Simulation summary

Ta2MoCd (Fm-3m)
functional: PET-MAD-S 1.6 (machine-learned potential)
remark: without LO-TO splitting
highest zone-center phonon: 192 cm⁻¹

CuPt-ordered GaAlAs2 (R3m)
functional: MACE-MPA-0 (machine-learned potential)
remark: without LO-TO splitting
highest zone-center phonon: 330 cm⁻¹

rubidium aluminate (RbAlO2) (Fd-3m)
functional: GGA-PBEsol
remark: without LO-TO splitting
highest zone-center phonon: 942 cm⁻¹

NaCl-type lanthanum antimonide, +1.5% biaxial strain in the (001) plane, other dimensions held
functional: r²SCAN
remark: without LO-TO splitting
highest zone-center phonon: 119 cm⁻¹

V4CN3 (Pm-3m)
functional: PET-OMat-S (machine-learned potential)
remark: without LO-TO splitting
highest zone-center phonon: 609 cm⁻¹

ordered HgTe0.5S0.5 (P-4m2), on the lattice of Cd2TeS
functional: PET-OMAD-S (machine-learned potential)
remark: without LO-TO splitting
highest zone-center phonon: 216 cm⁻¹

ordered W0.5Mo0.5N (Pmm2)
functional: SevenNet-l3i5 (machine-learned potential)
remark: without LO-TO splitting
highest zone-center phonon: 524 cm⁻¹

K2MgSnO4 (F-43m)
functional: MACE-MPA-0 (machine-learned potential)
remark: without LO-TO splitting
highest zone-center phonon: 814 cm⁻¹

wurtzite boron nitride
functional: PET-MAD-S 1.6 (machine-learned potential)
remark: without LO-TO splitting
highest zone-center phonon: 1144 cm⁻¹
expt.: BN (hexagonal, P63/mmc): highest zone-centre phonon 1370 cm⁻¹ (Lorentz oscillator parameters from literature infrared data)

ZrSi (Cmmm)
functional: DFT-LDA
remark: without LO-TO splitting
highest zone-center phonon: 335 cm⁻¹

Janus SnSSe (P3m1)
functional: r²SCAN+D3(BJ)
remark: without LO-TO splitting
highest zone-center phonon: 319 cm⁻¹

GeSi7C8 (R3m)
functional: MACE-MPA-0 (machine-learned potential)
remark: without LO-TO splitting
highest zone-center phonon: 861 cm⁻¹